Q: What does r2SCAN+rVV10 give for VCr3B2 (Fmm2) (+0.8% uniaxial strain along [001])?
A: The mean atomic volume is 10 Å³ per atom.

Task: estimate the DFT (r2SCAN) result for α-cristobalite silica (#92).
Answer: calculated energy band gap 6.3 eV
In the lab, SiO2 (amorphous, fused silica) shows a band gap of 9.0 eV (298 K).

Task: estimate the DFT (PBEsol) result for MgZn3Se2Te2 (P3m1) (at 2 GPa).
Answer: mean atomic volume 25 Å³ per atom

Q: What does M06-SX give for CuPtNiAl₃ (#99)?
A: The calculated energy band gap is 0.0 eV.

Task: estimate the PET-OMAD-S (machine-learned potential) result for Mg₂AuAg (#225) (input structure in space group I4/mmm).
Answer: formation energy per atom -0.4 eV/atom

Q: What does hybrid DFT (HSE06) give for InBi₃Sb₄O₁₂ (#1)?
A: The calculated energy band gap is 3.5 eV.

Task: estimate the DFT-LDA result for CuAgCd₂Ga₂Se₆ (#1).
Answer: formation energy per atom -0.4 eV/atom

Q: What does hybrid DFT (HSE06) give for In3GaAs4 (I-42m) (on the lattice of In3GaSb4)?
A: The calculated energy band gap is 0.0 eV.
In the lab, unstrained In3GaAs4 (alloy, F-43m) shows a band gap of 0.57 eV (13 K, photoluminescence).

Task: estimate the MACE-MPA-0 (machine-learned potential) result for NiAl (P6/mmm).
Answer: lowest optical-branch frequency at the BZ center (negative for an imaginary mode) 127.6 cm⁻¹

Q: What does PET-OMAD-S (machine-learned potential) give for Ti₂MoSi₆ (#21)?
A: The mean atomic volume is 14 Å³ per atom.

Task: estimate the DFT (PBEsol) result for CsHg₂GaSe₄ (#23).
Answer: elastic Debye temperature θD 127.6 K

Q: What does SevenNet-0 (machine-learned potential) give for Sc2TiAlO (P4/mmm) (remark: doubtful: it relaxed to a cell whose proportions differ from the given one's by over 8%)?
A: The C44 is 46.97 GPa, the Poisson's ratio (Voigt–Reuss–Hill average) is 0.263, the longitudinal wave velocity of the polycrystalline aggregate is 6.654 km s⁻¹, the transverse wave speed cT in a polycrystalline solid is 3.774 km s⁻¹ and the elastic Debye temperature θD is 495.9 K.